DFT results

Q: What does r2SCAN+rVV10 give for LiNbWO6 (No. 146)?
A: The cell volume per atom is 11.5 Å³/atom.
Experimentally, LiNbWO6 (P-421m) has a volume of 11.29 Å³/atom (diffraction).

Task: estimate the r2SCAN meta-GGA result for NaAlF4 (No. 14).
Answer: cell volume per atom 11.4 Å³/atom
In the lab, NaAlF4 (Cmcm) shows a volume of 11.86 Å³/atom (293 K, diffraction).

Q: What does r2SCAN, with polar phonons by Feynman's polaron give for LiCdF3 (No. 161)?
A: The mp* (large electron polaron) is 1.090 mₑ.

Task: estimate the r2SCAN+rVV10 result for ZnAl3ZrN5 (No. 160).
Answer: cell volume per atom 11.1 Å³/atom